DFT results

With HSE06 hybrid DFT, we obtain for Mg₂GaPN₄ (space group Pc) a computed band gap Eg of 4.84 eV. With HSE06 hybrid DFT, we obtain for Tl₂CdGeTe₄ (space group I-42m) a computed band gap Eg of 0.71 eV. Calculations on CuGaOS (space group P4/nmm) with HSE06 hybrid DFT yield a computed band gap Eg of 0.41 eV. With r2SCAN meta-GGA, we obtain for La₂Sb₃O₉H₃ (space group Pnma) a computed band gap Eg of 2.51 eV. Calculations on CaHfSi₂O₇ (space group C2) with HSE06 hybrid DFT yield a computed band gap Eg of 6.95 eV. With DD-RSH-CAM, we obtain for NdTaO4 (space group C2/c) (remark: 4f levels left out) a computed band gap Eg of 6.93 eV. With G0W0 with spin-orbit coupling, we obtain for HgRh₂S₄ (space group Fd-3m) a computed band gap Eg of 1.31 eV. Measurements on HfN (Fm-3m) find a band gap of 0 eV (a metal, no gap). With revTPSS, we obtain for HfN (space group P6₃/mmc) a computed band gap Eg of 0.00 eV.